NbGeP (space group P4/nmm) was studied in PET-MAD-S 1.6 (machine-learned potential), where its volume equals 16 Å3/atom. Al₅NP₃As (space group Imm2, no. 44) was studied in GFN1-xTB (tight binding), where its lowest Γ-point phonon frequency excluding acoustic modes (imaginary reported as negative) equals 61.96 1/cm. Sn₃WS₅Se₃ (space group Pm, no. 6) was studied in BEEF-vdW (remark: doubtful: it relaxed to a cell whose proportions differ from the given one's by over 8%), where its formation energy from the elements equals -0.4 eV atom⁻¹. InCoIrTi (space group F4̄3m, no. 216) was studied in DFT (PBEsol), where its magnetization M equals 0.3 μ_B/atom. Cr₃Sr₂As₂O₂ (space group I4̄m2, no. 119) was studied in r2SCAN meta-GGA (remark: without LO-TO splitting), where its highest-frequency Γ mode without LO–TO splitting equals 468 1/cm. TiAg₄TeS₃ (space group Cm, no. 8) was studied in HSE06 hybrid DFT, where its formation energy from the elements equals -0.5 eV atom⁻¹. Within DFT (PBEsol), ZnAgCl3 (space group P-31m) is found to have an elastic stiffness coefficient c33 of 25.81 GPa, an elastic stiffness coefficient c44 of 0.75 GPa and a VRH Poisson's ratio of 0.400. AuLi (space group I41/amd) was studied in HSE06 hybrid DFT (remark: without LO-TO splitting), where its highest-frequency Γ mode without LO–TO splitting equals 356 1/cm. NbAu₃SeTe₃ (space group R3m, no. 160) was studied in vdW-DF3-opt1, where its volume equals 29 Å3/atom. Within HSE06 hybrid DFT, Al₄CO₄ (aluminum tetraoxycarbide) (space group Cmc2₁, no. 36) is found to have a lattice parameter a of 5.733 angstrom, a lattice parameter b of 8.552 angstrom, a c of 9.097 angstrom, a calculated density of 2.739 g/cm³, a mean NN distance of 1.799 angstrom and an avg. distance from O to its 3 NNs of 1.808 angstrom. When Al4CO4 (Cmc21) is measured, a = 5.76, b = 8.537, c = 9.121 Å (diffraction, on the paper's own axes). Within OFR2, W₂NiCoP₄ (space group P3̄m1, no. 164) is found to have a DOS near EF (about ±0.2 eV) of 0.323 states/eV per atom. Within AM05, Zn₂MgSeTe₂ (space group Imm2, no. 44) is found to have a volume of 28 Å3/atom. Within evGW@r2SCAN, InAl3P2As2 (space group Pmm2) is found to have a computed energy band gap of 2.1 eV. Within r2SCAN meta-GGA, Hg7Se5Te2 (space group R-3m) is found to have a lowest Γ-point phonon frequency excluding acoustic modes (imaginary reported as negative) of -76.12 1/cm. Ag2ScAlO4 (space group P-3m1) (1 + 1 superlattice) was studied in PET-OMat-S+D3(BJ) (machine-learned potential), where its bulk modulus equals 139 GPa. AlInZn₃ (space group P6₃mc, no. 186) was studied in DFT (PBEsol) (remark: without LO-TO splitting), where its highest-frequency Γ mode without LO–TO splitting equals 267 1/cm.